First-principles data

TiB3N4 (Pm, no. 6); GGA-PBEsol; lowest Γ-point phonon frequency excluding acoustic modes (imaginary reported as negative): 201.4 cm^-1
In5PAs4 (I-4, no. 82); r²SCAN (remark: without LO-TO splitting); highest optical phonon frequency at Γ: 307 cm^-1
CdI2-type titanium ditelluride, uniaxially strained by +1.5% along [1-100]; rev-vdW-DF2; volume per atom: 26.7 Å³ per atom; vs experiment: unstrained TiTe2 (P-3m1): volume = 26.76 Å³/atom (diffraction)
W3Ta8Mo (Immm), at 4 GPa; N12; theoretical band gap: 0.00 eV